First-principles data

Compound; Space group; System; Theory; Remark; Result; observed
WC-type vanadium(III) nitride; -; -; optB88-vdW; doubtful; density of states within about 0.2 eV of the Fermi energy 0.169 states/eV per atom; -
CoCu₂Ni; P4mm; -; SevenNet-l3i5 (machine-learned potential); -; min. optical phonon freq. at Γ (imag. as negative) 127.2 cm-1; -
Re₂Se₇TeW₂; Pm; uniaxial strain ∥ [100]: +3%; PBE+D3(BJ); -; "density of states within about 0.4 eV of the Fermi energy 0.165 states/eV per atom; strain energy 8.276 meV per atom; stress along the uniaxial loading direction (positive for tension) 4.394 GPa"; -
AgInCuSn; Pm; at 1 GPa; DFT (PBE); -; mean atomic volume 20.7 Å^3/atom; -
MgMnTe2; Cm; -; WC; -; net magnetization 0.00 μB/atom; -
BN₂Na₃; P2₁/c; ε_biax = +1.6% in the (100) plane, all other strains zero; rev-vdW-DF2; -; hole eff. mass (directional harmonic avg.) 3.429 m_e; -
C₂SiTa; P3m1; -; DFT (PBE); -; "a 3.217 Å; c 16.66 Å; calculated density 7.776 g/cc; average nearest-neighbour interatomic distance 1.970 Å"; -
tungstia; P4/nmm; biaxially strained by +1.6% in the (001) plane; PET-MAD-S 1.6 (machine-learned potential); without LO-TO splitting; highest Γ-point phonon frequency 965 cm-1; -
α-CsCl; Pm-3m; -; AM05; without LO-TO splitting; highest Γ-point phonon frequency 75 cm-1; CsCl (Pm-3m): highest zone-centre phonon 101 cm⁻¹ (film, far-infrared transmission)
Ca₄OPSb; I4mm; -; DFT (PBEsol); -; "a 4.533 Å; c 15.89 Å; calculated density 3.347 g/cc; average nearest-neighbour interatomic distance 2.569 Å"; -
HfO₆PbSrTi; Pmm2; -; LDA+U; -; hole eff. mass (directional harmonic avg.) 0.546 m_e; -
AsBi₄IO₄; C2/m; -; DFT (PBEsol); -; mean atomic volume 19.5 Å^3/atom; -